Simulation summary

Formula & Symmetry & System & measured & Functional & Remark & Result \\
\hline
rutile HfO$_2$ & - & - & HfO2 (phase not stated): band gap = 5.93 eV & HSE06@PBE & - & computed band gap 5.84 eV \\
tetragonal PdCo$_2$Fe & P4mm & - & - & DFT (PBEsol) & - & density of states within about 0.2 eV of the Fermi level 0.874 states/eV per atom; mean Fermi velocity 3.269 10⁵ m/s; spin polarisation near the Fermi level -63.53 %; largest spin moment on one atom 2.819 μB \\
B2NP & P-6m2 & - & - & DFT-LDA & doubtful & elastic constant C44 10.08 GPa; Poisson's ratio (Hill average) 0.276 \\
Ge11C & P3m1 & - & - & GFN1-xTB (tight binding) & - & lowest optical phonon at the zone centre (negative if imaginary) 21.79 cm⁻¹ \\
tetragonal BaO$_2$ & I4/mmm & (110) biaxial strain, ε = -2% & unstrained BaO2 (I4/mmm): static permittivity = 10.7 (298 K, at 2 MHz) & DFT (PBE) & - & static permittivity 17.6 \\
trigonal Zr$_2$HfN$_3$ & P$\bar{3}$m1 & +2.25% uniaxial deformation along [0001] & - & DFT (PBE) & - & volume 12.1 Å³/atom \\
ScAlN2 & R-3m & +3% uniaxial strain along [11-20] & - & PET-OMat-S (machine-learned potential) & - & energy relative to the unstrained cell 9.102 meV/atom; uniaxial stress, positive in tension 9.576 GPa \\
hexagonal Sn$_3$NiZr$_2$Hf$_3$ & P6$_3$/mcm & - & - & DFT (PBE) & - & volume 20.8 Å³/atom \\
monoclinic Sn$_4$Cu$_3$Au & P2/m & - & - & MACE-MPA-0 (machine-learned potential) & - & volume 20.6 Å³/atom \\
monoclinic V$_3$HfSi$_4$ & Pm & - & - & DFT (PBE) & - & mean distance from the V site to its 7 nearest neighbours 2.565 Å \\
rock-salt GaP & Fm-3m & - & - & DFT (r2SCAN) & - & density of states within about 0.2 eV of the Fermi level 0.513 states/eV per atom; mean Fermi velocity 8.090 10⁵ m/s; energy relative to the zinc blende structure 504.1 meV/atom \\
purple plague (AuAl2) & Fm-3m & - & volume = 18.00 Å³/atom (diffraction) & DFT (PBEsol) & - & volume 18.0 Å³/atom \\